Calculated properties

Experiment gives WO3 (P21/c) a volume of 13.22 Å³/atom (diffraction).
Task: estimate the r2SCAN result for orthorhombic WO3 in Pbcn, #60.
Answer: average volume per atom 13.5 Å3/atom

Task: estimate the PBEsol result for tetragonal Rh5Co in P4/mmm, #123 (external pressure of 1.5 GPa).
Answer: lattice parameter a 2.655 Å, c lattice constant 11.04 Å, volumetric mass density 12.24 g cm⁻³, avg. NN distance r_NN 2.601 Å, shortest Co nearest-neighbour distance 2.548 Å and first-shell Co bond distance (max.) 2.655 Å

Q: What does PBEsol give for Rb2AcLaSe4 in P2/m?
A: The ΔE_f is -1.78 eV/atom.

Task: estimate the PBEsol result for cubic IrPdCuGa in F-43m, #216.
Answer: elastic Debye temperature θ_D 325.9 K

Q: What does rVV10 give for monoclinic MnMoS4 in P2/m, #10 (remark: doubtful: the cell and its end members may not have kept one structure)?
A: The energy relative to the composition-weighted average of MnS2 and MoS2 in their R-3m forms is 50.12 meV/atom.

Task: estimate the HSE06 result for Cu2CdSnTe4 in I-42m (-1.6% uniaxial strain along [001]).
Answer: computed min. direct gap 0.729 eV, strain energy 0.874 meV/atom and longitudinal stress in uniaxial tension (+) or compression (−) -0.562 GPa

Task: estimate the r2SCAN+SOC result for CrB-type YGe (-2.4% axial strain in the [100] direction) (remark: doubtful).
Answer: strain energy 4.842 meV/atom

Q: What does PET-OMat-S (machine-learned potential) give for hexagonal ZrNiCuAl in P-6m2, #187?
A: The G_VRH is 59.31 GPa, the polycrystalline Young's modulus (Hill) is 154.2 GPa, the ΔE relative to F-43m is 9.85 meV/atom, the Poisson's ratio (Hill) is 0.300, the longitudinal wave speed c_L in a polycrystal is 5.597 km/s and the aggregate shear-wave velocity V_S is 2.994 km/s.

Q: What does PBEsol give for tetragonal BaCu2Si2N in I4/mmm, #139?
A: The wavenumber of the lowest-lying optical phonon at the Brillouin zone centre (negative if imaginary) is 100.1 cm^-1.

When Nb2Pt (P42/mnm) is measured, the band gap is 0 eV (a metal, no gap).
Q: What does TASK give for tetragonal Nb2Pt in I4/mcm, #140?
A: The computed bandgap is 0.00 eV.

Task: estimate the PBEsol result for CdHgZn2Te4 in Cm.
Answer: average volume per atom 30.9 Å3/atom

Q: What does PET-OMAD-S (machine-learned potential) give for monoclinic Sc3HfTi2P6 in C2/m, #12?
A: The G_VRH is 70.02 GPa, the polycrystalline Young's modulus (Hill) is 175.3 GPa, the Poisson's ratio (Hill) is 0.252, the longitudinal wave speed c_L in a polycrystal is 6.561 km/s, the aggregate shear-wave velocity V_S is 3.779 km/s and the elastic Debye temperature θ_D is 487.9 K.

Q: What does r2SCAN give for cubic HfFe5 in F-43m, #216 (external pressure of 5 GPa)?
A: The net magnetic moment μ is 1.94 Bohr magnetons per atom.

Q: What does HSE06 give for tetragonal KRb2CuO2 in I4/mmm, #139?
A: The average electron effective mass is 1.09 m0.

Task: estimate the LDA result for tetragonal TaCu2Al in P4/mmm, #123 (constrained to the TaCo2Al lattice).
Answer: mean carrier speed at the Fermi energy 5.799 10⁵ m/s

Q: What does r2SCAN+rVV10 give for trigonal Ge2Bi2S5 in P-3m1, #164 (remark: without LO-TO splitting)?
A: The maximum zone-center phonon frequency (no LO-TO splitting) is 281 cm^-1.

Task: estimate the HSE06 result for tetragonal Cs2KMoBrF5 in I4mm, #107 (biaxially strained by +3% in the (001) plane, cell otherwise fixed).
Answer: avg. NN distance r_NN 2.384 Å, shortest Cs nearest-neighbour distance 3.039 Å and first-shell Cs bond distance (max.) 3.039 Å

Q: What does PBEsol+U give for orthorhombic ScVO4 in Cmcm, #63?
A: The average electron effective mass is 1.05 m0.

Q: What does LDA (VWN) give for orthorhombic CsPbBr3 in Cmcm, #63 (+3.6% (010) biaxial strain)?
A: The computed bandgap is 2.35 eV.

Task: estimate the r2SCAN+D3(BJ) result for orthorhombic Al4S4TeSe in Imm2, #44 (remark: doubtful: it includes the strain energy of another functional's geometry).
Answer: ΔE_f -1.13 eV/atom

Task: estimate the PBEsol result for PtPdTe4 in P-3m1.
Answer: average volume per atom 24.1 Å3/atom

Q: What does r2SCAN give for tetragonal Rb2ZnSnTe4 in I-42m, #121?
A: The low-frequency dielectric constant is 9.8.

Q: What does HISS give for RbBrF2 in P63/mmc (+2% biaxial strain in the (0001) plane, other dimensions held)?
A: The computed bandgap is 5.55 eV.

Q: What does PBEsol give for monoclinic InGa3Al2P4As2 in Cm, #8?
A: The ΔE_f is -0.38 eV/atom.

Task: estimate the HSE06 result for orthorhombic Pb3C2Ge in Imm2, #44.
Answer: ΔE_f 1.20 eV/atom

Task: estimate the PBEsol result for pyrochlore Lu2V2O7 (+2.4% axial strain in the [110] direction).
Answer: computed bandgap 0.00 eV

Q: What does r2SCAN give for tetragonal NaLiCdTiO4 in I-4, #82 (-3% (001) biaxial strain)?
A: The strain along the (001) plane normal is 5.468 %.

Task: estimate the AFQMC result for CuSiAsO in R3m.
Answer: cohesive energy 4.278 eV/atom

Task: estimate the HSE06 result for NbVRe2 in Fm-3m.
Answer: near-Fermi-level density of states (DOS, window half-width ≈ 0.2 eV) 0.185 states/eV per atom, mean carrier speed at the Fermi energy 4.246 10⁵ m/s, G_VRH 155.0 GPa, polycrystalline Young's modulus (Hill) 396.6 GPa, single-crystal elastic constant C11 569.3 GPa and single-crystal elastic constant C12 164.1 GPa

Q: What does PBEsol give for K6O2Te in P-31m?
A: The average volume per atom is 33.6 Å3/atom.

Q: What does HSE06 give for hexagonal Co6ZnGaSi4 in P6/mmm, #191 (remark: doubtful: the cells may be in different spin or electronic states, so their differences needn't come from the stated change)?
A: The ΔE_f is -0.18 eV/atom.

Q: What does r2SCAN give for tetragonal Hf2PdPt3 in P4mm, #99?
A: The average volume per atom is 17.1 Å3/atom.